At the HSE06 level, Ag2 Cd1 S1 Se3 Si1 (Cm) shows a calculated Eg^dir of 1.65 eV and a calculated electronic band gap Eg with SOC included of 1.51 eV. According to HSE06, C64 Cd1 O64 Ru15 (C2/m) has a calculated Eg^dir of 2.85 eV and a calculated electronic band gap Eg with SOC included of 2.85 eV. At the HSE06 level, Li3LuBr6 (C2) shows a calculated Eg^dir of 5.85 eV and a calculated electronic band gap Eg with SOC included of 5.61 eV. In the lab, YAsO4 (I41/amd) shows a density of 4.87 g/cm³ (chernovite). According to HSE06, zircon-type yttrium arsenate has a calculated Eg^dir of 6.19 eV, a density of 4.82 g cm⁻³ and a decomposition energy ΔEd (compound minus competing phases) of -177 meV atom⁻¹. According to HSE06, K1 Na1 O3 Ti1 (C2/c) has a calculated Eg^dir of 5.48 eV. According to HSE06, Ca1 Se3 (P-421m) has a calculated Eg^dir of 2.05 eV and a calculated electronic band gap Eg with SOC included of 1.82 eV. In experiments on Li2ZrO3 (C2/c), the smallest direct gap is 5.5 eV (powder, UV-vis diffuse reflectance) and the density is 4.15 g/cm³. According to PBE0, monoclinic lithium zirconate has a calculated Eg^dir of 6.35 eV, a density of 4.20 g cm⁻³ and a decomposition energy ΔEd (compound minus competing phases) of 8 meV atom⁻¹. According to HSE06, ordered Mg0.25Cd0.25Zn0.5Te (I-42m) has a calculated Eg^dir of 2.24 eV. At the HSE06 level, Ba2 Li2 Se3 (R-3m) shows a calculated Eg^dir of 3.40 eV. According to HSE06, TbGaSn2O7 (P21/c) (remark: 4f levels left out) has a calculated Eg^dir of 3.76 eV. In experiments on Bi2Ga4O9 (Pbam), the band gap is 2.75 eV (powder). At the HSE06 level, mullite-type Bi2Ga4O9 shows a calculated Eg^dir of 4.28 eV and a calculated electronic band gap Eg with SOC included of 4.07 eV. At the r2SCAN level, K3AuTe (Cmcm) shows a calculated Eg^dir of 2.07 eV. According to HSE06, O7 Si2 Ti2 (C2/m) has a calculated Eg^dir of 3.22 eV. According to HSE06, BaLaAuS3 (Cmcm) has a calculated Eg^dir of 2.71 eV and a calculated electronic band gap Eg with SOC included of 2.52 eV. According to HSE06, CrSCl (chromium sulfide chloride) (Pmmn) has a calculated Eg^dir of 1.88 eV. According to HSE06, Ga2 Se5 (C2/m) has a calculated Eg^dir of 2.25 eV. According to r2SCAN+rVV10, ZnHfN2 (Pna21) has a calculated Eg^dir of 3.49 eV. According to HSE06, HgMoO4 (mercury(II) molybdate) (C2/c) has a calculated Eg^dir of 3.84 eV. At the HSE06 level, CaZr(BO3)2 (calcium zirconium borate) (R-3) shows a calculated Eg^dir of 6.34 eV, a density of 3.63 g cm⁻³ and a decomposition energy ΔEd (compound minus competing phases) of 8 meV atom⁻¹. At the HSE06 level, B6 Ba2 O12 Pb1 (R-3c) shows a calculated Eg^dir of 5.58 eV. According to HSE06, brannerite cadmium metavanadate has a calculated Eg^dir of 3.75 eV. At the r2SCAN+U level, BiNi2BP2O10 (P21/m) shows a calculated Eg^dir of 4.15 eV and a calculated electronic band gap Eg with SOC included of 4.01 eV. According to HSE06+D3, Ga4 Sb2 Sn1 Te1 (I-42m) has a calculated Eg^dir of 1.00 eV, a calculated electronic band gap Eg with SOC included of 0.78 eV, a density of 5.67 g cm⁻³ and a decomposition energy ΔEd (compound minus competing phases) of 25 meV atom⁻¹. Experimentally, SiC (3C, F-43m) has a smallest direct gap of 6.0 eV (298 K). Experimentally, SiC (4H, P63mc) has a density of 3.21 g/cm³. At the HSE06 level, 24R-silicon carbide shows a calculated Eg^dir of 3.81 eV, a density of 3.24 g cm⁻³ and a decomposition energy ΔEd (compound minus competing phases) of -276 meV atom⁻¹.